Calculated properties

CaSr₃S₄ (Cmmm) / r2SCAN / formation energy: -2.45 eV/atom
Ag₂NiRu (Fm-3m) / PET-OMat-S (machine-learned potential) / elastic constant C11: 121.8 GPa / elastic constant C12: 144.4 GPa / elastic constant C44: 85.55 GPa
InCuNi₂ (I-4m2) / PET-OMat-S (machine-learned potential) / volume: 13.3 Å³/atom
Mg₂Be₂STe₃ (P-4m2) / vdW-DF3-opt1 / volume: 24.7 Å³/atom
Ga₂Cu₂Se₃S (C2) / LDA / lowest optical phonon at the zone centre (negative if imaginary): 69.74 cm⁻¹
Au₅Mn (P-62m), shear strain of +4.5% between the [0001] and [1-100] directions / PBEsol / magnetic moment: 0.71 μB/atom
Au₂RhBa (R-3m), fixed BaRhCu₂ cell / r2SCAN / density of states within about 0.2 eV of the Fermi level: 0.660 states/eV per atom / mean Fermi velocity: 4.031 10⁵ m/s / Drude plasma energy (mean over directions): 4.055 eV / Drude plasma energy (in the basal plane): 4.642 eV / Drude plasma energy (along c): 2.496 eV / resistivity times mean free path, ρλ (mean over directions): 13.72 10⁻¹⁶ Ω m²
SnBa₂O₄ (P2₁/m) / HSE06 / calculated band gap: 4.43 eV
Ti4WIn3 (P4/mmm) / TPSS (remark: doubtful: it includes the strain energy of another functional's geometry) / formation energy: -0.16 eV/atom
CdBaF₄ (Cmcm), fixed BaMgF₄ cell / PBEsol / calculated smallest direct gap: 3.804 eV
SnTiBa₂S₆ (R-3) / HSE06 / density: 4.464 g/cm³ / mean distance to the nearest neighbour: 2.574 Å / lattice constant a: 7.030 Å / lattice constant c: 16.52 Å / mean distance from Sn to its 6 nearest neighbours: 2.547 Å / mean distance from Ti to its 6 nearest neighbours: 2.431 Å
Zn₇Se₆Te (Imm2) / PBEsol / bulk modulus: 62 GPa
YAl2GaN4 (Pmm2) / PBEsol / static dielectric constant: 11.1
TaLaBa₂O₆ (R-3), +1.6% axial strain in the [1-100] direction / r2SCAN (remark: doubtful: a reported test of magnetic order or of stability may not show what is said of it) / energy relative to the unstrained cell: 0.563 meV/atom
Ti2NbGa (Fm-3m) / rMS-RPBEl / formation energy: -0.28 eV/atom
Sr2Cu3Ge (R-3m) / r2SCAN / density of states within about 0.2 eV of the Fermi level: 0.455 states/eV per atom / Drude plasma energy (mean over directions): 4.838 eV / Drude plasma energy (in the basal plane): 4.272 eV / Drude plasma energy (along c): 5.806 eV / resistivity times mean free path, ρλ (mean over directions): 13.98 10⁻¹⁶ Ω m² / resistivity times mean free path, ρλ (in the basal plane): 17.29 10⁻¹⁶ Ω m²
MgFe2SiP (I4mm) / PBEsol / volume: 13.1 Å³/atom
L11 CuAu / LDA / density of states within about 0.2 eV of the Fermi level: 0.303 states/eV per atom / mean Fermi velocity: 11.02 10⁵ m/s
quaternary Heusler SnNiCoMn (F-43m), +0.5% isotropic strain within the (001) plane / r2SCAN / lowest optical phonon at the zone centre (negative if imaginary): 191.4 cm⁻¹
SnCdSe₂ (P4/mmm), fixed PbSnSe₂ cell / HSE06 (remark: without LO-TO splitting) / highest zone-center phonon: 92 cm-1
CaCoSn (P4/nmm) / HISS / density of states within about 0.2 eV of the Fermi level: 0.355 states/eV per atom / spin polarisation near the Fermi level: 8.76 % / largest spin moment on one atom: 1.974 μB
rh-In₂O₃, +1.5% isotropic strain within the (11-20) plane / LDA / volume: 12.8 Å³/atom [lab value: unstrained In2O3 (R-3c): volume 12.61 Å³/atom (diffraction)]
TiAg₂F₆ (P-31m) / AM05 / hole mass (harmonic mean over directions): 4.697 m_e
ZnHgC₄N₄S₄ (I-4) / HSE06 / calculated smallest direct gap: 3.943 eV
NbLaO₄ (I4₁/a), -0.8% isotropic strain within the (001) plane / WC / volume: 13.8 Å³/atom [lab value: unstrained NbLaO4 (C2/c): volume 13.95 Å³/atom (diffraction)]
CuRh₂Hf (P4/mmm) / PET-OMat-S (machine-learned potential) (remark: without LO-TO splitting) / highest zone-center phonon: 203 cm-1
IrNaTe₂ (R3m) / LDA / hole mass (harmonic mean over directions): 0.472 m_e
GaBr₂I (C2/m) / rVV10 / formation energy: -0.65 eV/atom
AlV (Cmmm) / HISS / calculated band gap: 0.00 eV
Ba₂OTe (P4/nmm), shear strain of +1.5% between the [001] and [100] directions / CAM-B3LYP / calculated band gap: 5.40 eV [lab value: unstrained Ba2OTe (P4/nmm): optical gap 3.0 eV (approximate value)]
Mg₂CuPd (P4/mmm) / r2SCAN / formation energy: -0.39 eV/atom
RbSrCO3F (P-6m2) / HSE06 / calculated band gap: 6.07 eV